At the DFT (LDA) level, BAl<sub>3</sub>N<sub>3</sub>Sb in P3m1 shows a density of states within about 0.2 eV of the Fermi level of 0.200 states/eV per atom.
At the DFT-PBEsol level, Rh<sub>2</sub>CoAl<sub>3</sub> in P4/mmm shows a density of states within about 0.2 eV of the Fermi level of 0.304 states/eV per atom, a spin polarisation near the Fermi level of 14.33 % and a largest spin moment on one atom of 0.277 μB.
According to DFT-PBEsol, MnCo<sub>2</sub>Ge in Fm-3m has a density of states within about 0.2 eV of the Fermi level of 0.316 states/eV per atom, a mean Fermi velocity of 5.079 10⁵ m/s, a spin polarisation near the Fermi level of 97.00 % and a largest spin moment on one atom of 2.993 μB. When it is measured, the ordered moment is 3.25 μB (for Mn, XMCD).
According to WC, VCu2 in Immm has a density of states within about 0.2 eV of the Fermi level of 0.696 states/eV per atom and a mean Fermi velocity of 2.700 10⁵ m/s.